| Compound | Symmetry | System | Functional | Remark | Result | observed |
|---|---|---|---|---|---|---|
| orthorhombic ScPb2TaO6 | No. 25 | 67% unlike-species pairs, Pmm2 ordering | DFT-r2SCAN | - | calculated energy gap 3.06 eV | - |
| trigonal CdPbSSe | No. 156 | - | DFT-PBE | - | formation energy per atom -0.49 eV/atom | - |
| tetragonal HfTi2N3 | No. 139 | - | DFT-PBE | - | DOS within ~0.2 eV of EF 0.384 states/eV per atom | - |
| SiC | P-6m2 | started as WC type | rev-vdW-DF2 | - | volume per atom 9.1 Å³/atom | SiC (R3m): volume 10.35 Å³/atom (diffraction) |
| trigonal FeAl2F9 | No. 164 | (0001) plane strained biaxially by +2% | RPBE+U | - | largest single-site spin moment (m_max) 4.477 μB | - |
| rhombohedral LaLuAl2O6 | No. 155 | (0001) plane strained biaxially by +3% | DFT-PBE | - | calculated energy gap 4.64 eV | - |
| Sc2Cd3SnO8 | Cm | +1% uniaxial strain along [001] | DFT-r2SCAN | - | electron effective mass 0.33 m_0 | - |
| AlSc2N3 | P-3m1 | - | LAK | - | volume per atom 10.6 Å³/atom | - |
| trigonal W2Mo2Se7Te | No. 156 | (0001) plane strained biaxially by +2% | PBE+D3(BJ) | - | volume per atom 21.0 Å³/atom | - |
| In6As | R-3m | - | DFT-PBE | - | volume per atom 34.3 Å³/atom | - |
| monoclinic AgNiCrF6 | No. 15 | - | DFT-r2SCAN | - | magnetic moment 0.00 μB per atom | - |
| orthorhombic Ca3CdF8 | No. 65 | under uniaxial strain of -2% in the [001] direction | DFT-PBE | - | volume per atom 13.9 Å³/atom | - |
| orthorhombic PtNi3Ge4 | No. 26 | - | DFT (LDA) | - | lattice parameter a 6.904 Å; b 5.802 Å; c 5.421 Å; theoretical density 10.12 g/cm^3; mean distance to the closest neighbouring atom 2.340 Å; shortest Ge–neighbor distance in the first coordination shell 2.314 Å | - |
| tetragonal PbHgSeTe | No. 123 | under 4 GPa pressure | DFT-PBEsol | - | calculated energy gap 0.00 eV | - |
| tetragonal Cd3F2Br4 | No. 139 | - | PET-MAD-S 1.6 (machine-learned potential) | - | volume per atom 30.1 Å³/atom | - |
| orthorhombic TiTaNbN3 | No. 44 | (010) plane strained biaxially by +1.2% | DFT (LDA) | - | calculated energy gap 0.00 eV | - |
| Ca3SeTe2 | P-6m2 | - | DFT-r2SCAN | - | hole effective mass (harmonic mean over directions) 0.473 m_0 | - |
| zinc-blende GaN | - | (001) in-plane biaxial strain of +2.4%, no out-of-plane cell relaxation | DFT-PBEsol | without LO-TO splitting | ω_max(Γ) 498 cm^-1 | unstrained GaN (F-43m): highest zone-centre phonon 552 cm⁻¹ |
| tetragonal PbAl2HfO6 | No. 121 | under 10 GPa pressure | DFT-PBEsol | - | volume per atom 9.9 Å³/atom | - |
| PtNi3GeSi3 | Pm | +3% uniaxial strain along [001] | SevenNet-l3i5 (machine-learned potential) | - | volume per atom 13.4 Å³/atom | - |
| trigonal GeBi2Sb2S7 | No. 164 | - | rev-vdW-DF2 | - | electron effective mass 0.22 m_0 | - |
| W2Mo2S5Se3 | - | nanosheet, +3.6% in-plane uniaxial strain perpendicular to the shortest lattice vector | GFN1-xTB (tight binding) | - | electron effective mass 0.50 m_0 | - |
| hexagonal CO2 | No. 181 | - | HSE06@PBE | - | calculated energy gap 8.64 eV | - |
| tetragonal MgTiO3 | No. 99 | - | SCAN | doubtful | hole effective mass (harmonic mean over directions) 1.423 m_0 | - |
| Ir2PtPdSi4 | Pm | +1.6% biaxial strain in the (001) plane | PET-MAD-S 1.6 (machine-learned potential) | - | volume per atom 14.9 Å³/atom | - |
| orthorhombic LiGaAsCl | No. 24 | - | DFT-PBEsol | - | calculated minimum direct band gap 1.089 eV | - |
| VHfZrNbO8 | I-4 | at 1.5 GPa | HSEsol | - | calculated energy gap 2.43 eV | - |
| NaMgAs | P4/nmm | at 0.5 GPa | HSE06@PBE | - | calculated minimum direct band gap 1.807 eV | - |
| rhombohedral CdPbP2 | No. 160 | - | PET-MAD-S 1.6 (machine-learned potential) | - | GH 21.33 GPa; VRH Young's modulus 56.50 GPa; elastic tensor component C11 89.60 GPa; elastic tensor component C12 45.36 GPa; elastic tensor component C13 30.30 GPa; elastic tensor component C33 92.64 GPa | - |
| tetragonal ordered Mg0.4Zn0.6O | No. 119 | - | DFT (LDA) | - | electron effective mass 0.23 m_0 | - |
| monoclinic ordered Sn0.4Ge0.6Te | No. 8 | - | DFT-PBE | - | shortest Ge–neighbor distance in the first coordination shell 2.860 Å; longest Ge bond length in the first coordination shell 3.410 Å | - |
| Pd2SeTe | P-6m2 | +2% biaxial strain in the (0001) plane | DFT (LDA) | - | DOS within ~0.2 eV of EF 0.590 states/eV per atom | - |